DFT (PBEsol) run on Co2GeSi (space group P21), (001) surface, 4.5 Å film finished: work function Φ = 4.67 eV
rev-vdW-DF2 run on TaWS₄ (space group Cm), free-standing 2D crystal, 2 layers finished: work function Φ = 6.06 eV
DFT (PBE) run on (112̄0)-oriented Sn₃SeTe₂ surface (space group P3̄m1), 6.7 Å film finished: work function Φ = 4.18 eV
DFT (PBE) run on (100)-oriented Zr₂Zn surface (space group I4/mmm), 8.2 Å film finished: work function Φ = 3.47 eV
WC run on (010)-oriented TaW surface (space group Cmmm), 6.9 Å film finished: work function Φ = 4.90 eV
DFT (PBE) run on (001)-oriented FeSi-type RuSi surface, 7.1 Å film finished: work function Φ = 4.69 eV
DFT (LDA) run on ZrTiN (space group Cmmm), (010) surface, 7.7 Å film finished: work function Φ = 3.63 eV
PBE+D3(BJ) run on (112̄0)-oriented Ge₃C surface (space group P6̄m2), 3.6 Å film finished: work function Φ = 4.42 eV
DFT (PBEsol) run on (010)-oriented HfNb₂TiC₄ surface (space group C2/m), 6.3 Å film finished: work function Φ = 3.88 eV
DFT (PBEsol) run on (110)-oriented CsCl-type LiHg surface (space group Pm3̄m), 9.2 Å film finished: work function Φ = 3.61 eV
BLYP run on CaLi₂, (101̄0) thin film, about 11 Å thick, with Y for the outermost Ca finished: work function Φ = 2.68 eV
DFT (PBEsol) run on B2 WMo (space group Pm-3m), (110) surface, 6.7 Å film finished: work function Φ = 4.89 eV
DFT (PBEsol) run on (110)-oriented Li₂RhGa surface (space group F4̄3m), 4.2 Å film finished: work function Φ = 3.41 eV
DFT (r2SCAN) run on (110)-oriented TaNbN₂ surface (space group Cmc2₁), 4.1 Å film finished: work function Φ = 2.95 eV
DFT (LDA) run on (101)-oriented SrFe₂As₂ surface (space group I4/mmm), 7.5 Å film (remark: doubtful) finished: work function Φ = 3.70 eV
rev-vdW-DF2 run on (101̄0)-oriented TaNb₂N₃ surface (space group R32), 4.4 Å film finished: work function Φ = 4.18 eV
DFT (PBE) run on AgIn, (100) thin film, about 12 Å thick ({101} on the underlying tetragonal axes) finished: work function Φ = 4.10 eV
DFT (PBEsol) run on (110)-oriented V₂N surface (space group I4₁/amd), 7.0 Å film finished: work function Φ = 3.65 eV
DFT (PBEsol) run on Cu2MnSn (space group Ama2), (100) surface, 6.4 Å film (remark: not the ground state) finished: work function Φ = 4.51 eV
DFT (r2SCAN) run on (001)-oriented simple cubic Ge surface, 16.3 Å film finished: work function Φ = 4.31 eV; vs measured: Ge (diamond, Fd-3m): work function = 4.7 eV ((001) face, UPS)
DFT (LDA) run on PdS2 (space group Pbca), (010) surface, 8.4 Å film finished: work function Φ = 5.17 eV
DFT (PBE) run on NbV, (100) thin film, about 8 Å thick, with W for the outermost V (remark: doubtful) finished: work function Φ = 3.89 eV
WC run on ZrCl, sheet finished: work function Φ = 3.87 eV
DFT (PBE) run on (010)-oriented FeCoNi surface (space group Imm2), 5.3 Å film finished: work function Φ = 4.26 eV
DFT (PBE) run on (001)-oriented TiN surface, 8.4 Å film finished: work function Φ = 2.73 eV; vs measured: TiN (Fm-3m): work function = 4.7 eV
DFT (PBEsol) run on (001)-oriented Ti₃CN₂ surface (space group I4/mmm), 19.1 Å film finished: work function Φ = 3.07 eV
DFT (PBEsol) run on tetrataenite (NiFe), (110) facet, 8.7 Å film finished: work function Φ = 4.70 eV
optB88-vdW run on MoReS4 (space group Cm), sheet, 2 layers finished: work function Φ = 4.71 eV
SCAN run on (101̄0)-oriented ZrTa₂C₃ surface (space group P3̄m1), 11.0 Å film finished: work function Φ = 4.48 eV
DFT (r2SCAN) run on (001)-oriented Pt2Mo-type VNi₂ surface (space group Immm), 3.8 Å film finished: work function Φ = 4.99 eV
DFT (PBEsol) run on (0001)-oriented hcp Cu surface, 4.2 Å film finished: work function Φ = 4.91 eV; vs measured: Cu (Fm-3m): work function = 4.65 eV (clean metal electrode)
DFT (PBE) run on Sb, (11-20) film, about 9 Å thick, with As for the outermost Sb finished: work function Φ = 4.63 eV